Simulation summary

HSE06@PBE run on In₃Se₂S (Cm), atomically thin sheet, layer number N = 1 (remark: doubtful) finished: ionization potential = 6.45 eV
r²SCAN run on α-PbF₂, (001) surface, 3.8 Å slab finished: ionization potential = 6.93 eV
SevenNet-0 (machine-learned potential) run on rocksalt BaSe finished: cell volume per atom = 36.8 Å³ per atom; vs lab value: volume = 35.94 Å³/atom (diffraction)
r2SCAN+D4 run on MgO (P4₂/mnm), (100) surface, 8.3 Å slab (remark: doubtful: it includes the strain energy of another functional's geometry) finished: surface energy = 1.05 J m⁻²; vs lab value: MgO (Fm-3m): surface energy = 1.15 J/m² (single crystal, (100) face, 298 K, in air, cleavage)
GGA-PBEsol run on L12 MnPt3 (Pm-3m) finished: near-Fermi-level density of states (DOS, window half-width ≈ 0.4 eV) = 0.829 states/eV per atom, spin polarization ratio near the Fermi energy = 30.28 %, maximum local spin moment = 3.768 μ_B; vs lab value: ordered moment = 3.6 μB (Cu3Au type, for Mn, 77 K, atomically ordered)
GGA-PBE run on MoWTe₄, atomically thin sheet finished: lattice parameter a = 3.567 Å, unit-cell parameter b = 6.180 Å, mean distance to the closest neighbouring atom = 2.744 Å, out-of-plane distance between the outermost atoms = 3.631 Å, avg. distance from Te to its 3 NNs = 2.745 Å
LDA run on LaSrSi₄ (P2/c) finished: cell volume per atom = 21.1 Å³ per atom
PET-OMAD-S (machine-learned potential) run on Ga6Te2SSe3, sheet (remark: doubtful: the cell and its end members may not have kept one structure) finished: enthalpy of mixing from the two-dimensional end members Ga₂TeSe and Ga₂SSe of the same structure type = -8.365 meV/atom
GGA-PBE run on MgKAs (P4/nmm), (100) surface, 9.2 Å slab finished: electron affinity (EA) = 2.60 eV
MACE-MPA-0 (machine-learned potential) run on Ca₄Sb₂Se (P6̄m2), (112̄0) surface, 7.4 Å slab finished: surface energy = 0.55 J m⁻²
LDA run on MoNb (Cmmm), (100) surface, 12.9 Å slab (remark: doubtful) finished: near-Fermi-level density of states (DOS, window half-width ≈ 0.2 eV) = 0.984 states/eV per atom
r²SCAN run on In₂AgNa₃ (Fd3̄m) finished: formation energy from the elements = -0.19 eV per atom
HSE run on SnSSe (Cm), atomically thin sheet, layer number N = 1 (remark: doubtful) finished: ionization potential = 6.64 eV
PET-OMat-S (machine-learned potential) run on CaSrSi (Pnma), (001) surface, 18.0 Å slab finished: surface energy = 0.55 J m⁻²
LDA run on 1T-HfSe₂, atomically thin sheet, 4L finished: calculated minimum direct band gap = 1.291 eV; vs lab value: bulk HfSe2 (1T, P-3m1): smallest direct gap = 2.02 eV (reflectivity)
r²SCAN run on zincblende BP, (110) surface, 4.8 Å slab (remark: doubtful: it includes the strain energy of another functional's geometry) finished: surface energy = 2.15 J m⁻²
r²SCAN run on NbTa₅N₆ (Pm) finished: lattice parameter a = 5.208 Å, unit-cell parameter b = 2.909 Å, c = 9.020 Å
GGA-PBEsol run on KO₃Cl, slab cut parallel to the (010) plane, ~8 Å thick, outermost O replaced by S finished: ionization potential = 6.16 eV
AM05 run on Sn3Ge7 (Cm), Sb substituting for Sn (next to 2 Ge and 2 Sn), 11.1% Sb finished: near-Fermi-level density of states (DOS, window half-width ≈ 0.4 eV) = 0.126 states/eV per atom
HSE run on RuSeTe (Pmn21), (100) surface, 7.9 Å film (remark: doubtful: the step to a band edge, which was taken from another method's bands, may not hold here) finished: electron affinity (EA) = 4.63 eV
GGA-PBEsol run on Al₂GaInO₆ (Cm) finished: volumetric mass density = 5.128 g/cm³, mean distance to the closest neighbouring atom = 1.851 Å, lattice parameter a = 12.35 Å, unit-cell parameter b = 3.074 Å, c = 5.857 Å, lattice parameter β (conventional cell) = 103.0 deg
GGA-PBE run on AlInP₂ (P4̄m2), neutral interstitial copper (Cuᵢ), periodic cell with 32 atoms finished: maximum host-atom displacement = 0.090 Å
WC run on SnGeO4 (Cmmm), (010) surface, 9.8 Å film finished: electron affinity (EA) = 6.25 eV
r²SCAN run on GaAlSc (Imma) finished: formation energy from the elements = -0.58 eV per atom
GGA-PBEsol run on MnCdTe₂ (P3m1) (remark: not the ground state) finished: lattice parameter a = 4.515 Å, c = 7.316 Å, volumetric mass density = 5.431 g/cm³, mean distance to the closest neighbouring atom = 2.726 Å, smallest interatomic separation = 2.689 Å
LDA run on SnTaSe₄ (P2/m), atomically thin sheet, 4L (remark: doubtful: it includes the strain energy of another functional's geometry) finished: cleavage energy E_cl = 0.37 J m⁻²
MACE-MPA-0+D3(BJ) (machine-learned potential) run on Ga3Te2Se (Cm) (remark: without LO-TO splitting) finished: highest-frequency Γ mode without LO–TO splitting = 253 cm-1
SevenNet-0+D3(BJ) (machine-learned potential) run on HfSSe (P2₁/m), atomically thin sheet, layer number N = 1 finished: cleavage energy E_cl = 0.42 J m⁻²
GGA-PBEsol run on CsO₂ (I4/mmm), nitrogen on the oxygen site (N_O), -2% (001) epitaxial strain, dopant fraction 1/16 finished: lattice parameter a = 4.237 Å, c = 7.227 Å, average distance from the impurity site to its closest neighbour = 1.184 Å, lattice volume change on a per-atom basis = 0.935 %
PBE+D3 run on α-PbO2-type GeO₂, silver on the germanium site (Ag_Ge), dopant: Ag, 12.5% finished: calculated widest band gap in the vicinity of the Fermi level = 0.845 eV, calculated highest occupied to lowest unoccupied eigenvalue gap = 0.000 eV; vs lab value: undoped GeO2 (rutile, P42/mnm): band gap = 4.68 eV (10 K, optical absorption)
GGA-PBE run on cerussite (PbCO₃), (001) surface, 4.3 Å slab finished: ionization potential = 5.78 eV
GFN1-xTB (tight binding) run on SiGe (Cm), arsenic on the germanium site (As_Ge) (next to 3 Ge and 1 Si), -1% biaxial strain in the (101̄0) plane (cubic {211}), 16.7% As substitution finished: calculated highest occupied to lowest unoccupied eigenvalue gap = 0.000 eV